When 119Sn Mössbauer spectroscopy of intermetallic LaPd4Sn12 (space group Im-3) is calculated with r2SCAN meta-GGA, the isomer shift (IS) at the Sn site relative to CaSnO3 or SnO2 is 2.22 mm/s, the QS(Sn) is -0.85 mm/s, the electric field gradient V_zz at Sn is 9.96 ×10²¹ V/m² and the quadrupole asymmetry parameter for tin is 0.43.
We ran r2SCAN+SOC on Na3NbOF6 (space group P212121) and found that its VB spin splitting is 4 meV and its CB spin splitting is 0.00 meV.
We ran r2SCAN meta-GGA on ordered Rb0.5Na0.5ZnF3 (space group P4/mmm) and found that its E_hull is 38 meV atom⁻¹, its cohesion energy is 3.76 eV atom⁻¹ and its crystal density is 4.44 g/cm^3.
We ran r2SCAN+rVV10 on the magnesium mercury iodide MgHgI3 (space group C2/m) and found that its nearest-neighbour Hg–Hg distance is 2.62 Å, its NN Mg–I separation is 2.84 Å and its NN Hg–I separation is 2.92 Å.
When PtSbAs (space group P2_1/c) is calculated with r2SCAN meta-GGA, the calculated electronic band gap E_g with SOC included is 0.00 eV.
We ran r2SCAN+U+rVV10 on Co(O2)F2 (space group P2/c) and found that its O NQCC (absolute value) is 8.86 MHz, its highest ν_NQR(O) is 2.66 MHz, its electric field gradient V_zz at F is -3.85 ×10²¹ V/m² and its quadrupole asymmetry parameter for fluorine is 0.02.
We ran r2SCAN+rVV10 shifted to the HSE06 gap on C10H12F8 (space group P21/c) and found that its index of refraction at 47° to the a-axis for a wavelength of 589 nm is 1.51, its n_b(589 nm) is 1.53 and its refractive index at 589 nm at 13° to the c axis is 1.53.
When Sc3O2Se2 (space group C2/m) is calculated with r2SCAN meta-GGA, the bulk modulus B_0 is 97 GPa.
When the barium zinc iodide Ba5ZnI4 (space group I4/m) is calculated with r2SCAN+rVV10, the I NQCC (absolute value) is 44.4 MHz and the highest ν_NQR(I) is 12.1 MHz.
We ran r2SCAN meta-GGA on intermetallic Mg2Ti2Rh3 (space group R-3m) and found that its NN Ti–Rh separation is 2.51 Å and its NN Mg–Rh separation is 2.76 Å.
We ran r2SCAN+SOC on CsC2N5 (space group C2/c) and found that its VB spin splitting is 0.00 meV, its k-linear spin-splitting coefficient of the valence band is 0.00 eV Å, its CB spin splitting is 0.00 meV and its spin-splitting strength α in the conduction band is 0.00 eV Å.
When the strontium cobalt iridium oxide Sr3CoIrO6 (space group C2/c) is calculated with r2SCAN+U, the stiffness matrix element C44 is 55.0 GPa, the stiffness matrix element C55 is 69.3 GPa, the stiffness matrix element C66 is 33.0 GPa, the stiffness matrix element C15 is 10.3 GPa, the stiffness matrix element C25 is -12.5 GPa and the stiffness matrix element C35 is 1.2 GPa.
We ran r2SCAN meta-GGA on intermetallic Cr4Mn5Al (space group P4/mmm) and found that its J_s is 0.54 T and its DOS spin polarization at E_F is -13 %.
We ran r2SCAN meta-GGA on intermetallic MgIn7 (space group Fm-3m) and found that its nearest-neighbour In–In distance is 3.30 Å and its NN Mg–In separation is 3.30 Å.
When intermetallic SrRhAl2 (space group Cmcm) is calculated with r2SCAN meta-GGA, the stiffness matrix element C44 is 29.5 GPa, the stiffness matrix element C55 is 60.0 GPa and the stiffness matrix element C66 is 23.5 GPa.
When the lanthanum zinc arsenide LaZn3As3 (space group Pnma) is calculated with r2SCAN meta-GGA, the volume per atom is 21.4 A^3/atom. In experiments on it, the volume is 21.41 Å³/atom (296 K, diffraction).
We ran r2SCAN meta-GGA on ordered W0.5Mo0.5 (space group P4/nmm) and found that its PDOS(E_F) of tungsten 5d orbitals per eV per atom of W is 0.41 and its PDOS(E_F) of molybdenum 4d orbitals per eV per atom of Mo is 0.45.
When the iron chromium selenide FeCr2Se4 (space group C2/m) is calculated with r2SCAN meta-GGA, the bulk-to-shear modulus ratio is 1.61, the longitudinal speed of sound is 4.52 km/s, the transverse elastic wave velocity v_t is 2.64 km/s, the mean acoustic wave velocity is 2.92 km/s, the Debye temp. is 324 K and the κ_ph,min is 0.75 W/(m·K).
When ordered Cs1.5K0.5MnBr4 (space group P-3m1) is calculated with r2SCAN+U+rVV10, the electron density-of-states effective mass is 0.48 m_e, the effective density of states for electrons at T = 300 K is 8.4e+18 per cm³, the energy separation to the next conduction band of the same spin is 0.29 eV, the m_h* is 3.2 m_e, the hole DOS mass m_dh is 4.1 m_e and the effective valence band density of states (300 K) is 2.1e+20 per cm³.
When the magnesium scandium hafnium sulfide MgScHfS4 (space group Imma) is calculated with r2SCAN meta-GGA, the real dielectric function ε_1(633 nm) is 4.0 and the Im(ε) at 633 nm is 0.38.
When the lanthanum platinum gallium germanide La2Pt4Ga3Ge (space group P-4m2) is calculated with r2SCAN meta-GGA, the PDOS(E_F) of lanthanum 5d orbitals per eV per atom of La is 0.65, the PDOS(E_F) of lanthanum 4f orbitals per eV per atom of La is 0.074, the PDOS(E_F) of platinum 5d orbitals per eV per atom of Pt is 0.30, the PDOS(E_F) of gallium 4s orbitals per eV per atom of Ga is 0.056, the PDOS(E_F) of gallium 4p orbitals per eV per atom of Ga is 0.48 and the PDOS(E_F) of germanium 4s orbitals per eV per atom of Ge is 0.017.
We ran r2SCAN+rVV10 on the strontium antimonide Sr2Sb3 (space group P2_1/c) and found that its stiffness matrix element C44 is 17.9 GPa, its stiffness matrix element C55 is 22.1 GPa, its stiffness matrix element C66 is 27.9 GPa, its stiffness matrix element C15 is 1.3 GPa, its stiffness matrix element C25 is 0.7 GPa and its stiffness matrix element C35 is -0.1 GPa.
We ran r2SCAN meta-GGA on UPu3P4 (space group Pm-3m) and found that its enthalpy of formation is -1.48 eV atom⁻¹.
We ran r2SCAN meta-GGA on intermetallic YNi4Sn (space group F-43m) and found that its PDOS(E_F) of yttrium 4d orbitals per eV per atom of Y is 0.33, its PDOS(E_F) of nickel 3d orbitals per eV per atom of Ni is 0.77, its PDOS(E_F) of tin 5s orbitals per eV per atom of Sn is 0.040 and its PDOS(E_F) of tin 5p orbitals per eV per atom of Sn is 0.68.
When the zirconium carbide Zr6C5 (space group C2/c) is calculated with r2SCAN meta-GGA, the PDOS(E_F) of zirconium 4d orbitals per eV per atom of Zr is 0.36 and the PDOS(E_F) of carbon 2p orbitals per eV per atom of C is 0.10.
We ran r2SCAN meta-GGA on intermetallic Hf2NiPdSn2 (space group Pm) and found that its Hf 5d electron count per atom (filled states) is 3.0, its occupied Hf 5d band center relative to the valence band maximum is -2.36 eV, its Ni 3d electron count per atom (filled states) is 8.8, its occupied Ni 3d band center relative to the valence band maximum is -2.38 eV, its Pd 4d electron count per atom (filled states) is 9.1 and its occupied Pd 4d band center relative to the valence band maximum is -4.19 eV.
When 193Ir Mössbauer spectroscopy of intermetallic FeCo3Ir (space group C2/m) is calculated with r2SCAN meta-GGA, the isomer shift at Ir nuclei with respect to a metallic Ir absorber is 0.83 mm/s.
When YScAs (space group I4/mmm) is calculated with r2SCAN meta-GGA, the imaginary dielectric function ε_2 (interband only) at 0.5 eV is 17, the imaginary dielectric function ε_2 (interband only) at 0.75 eV is 14, the imaginary dielectric function ε_2 (interband only) at 1 eV is 17, the imaginary dielectric function ε_2 (interband only) at 1.25 eV is 16, the imaginary dielectric function ε_2 (interband only) at 1.5 eV is 14 and the imaginary dielectric function ε_2 (interband only) at 2 eV is 9.4.
We ran r2SCAN meta-GGA on intermetallic Y5ScAg6 (space group Cmmm) and found that its enthalpy of formation is -0.31 eV atom⁻¹.
When intermetallic Sr2Mg4Zn3Al (space group P-4m2) is calculated with r2SCAN meta-GGA, the wavelength of the dip in R(λ) is 480 nm and the reflectance at the dip is 54 %.
We ran r2SCAN meta-GGA on Zr4AlGe (space group I422) and found that its ħω_p (intraband, unscreened) is 3.18 eV, its unscreened plasma energy (minimum over polarisation directions) is 3.09 eV, its energy of the lowest plasmon mode is 16.69 eV, its fraction of incident sunlight absorbed by an opaque specimen is 45 %, its VLT (10 nm film) is 26 % and its width of the hyperbolic frequency range is 0.00 eV.
We ran r2SCAN meta-GGA on Li4AlRuO6 (space group C2) and found that its average spin moment m_s per Ru site including the moments it induces is 3 μ_B.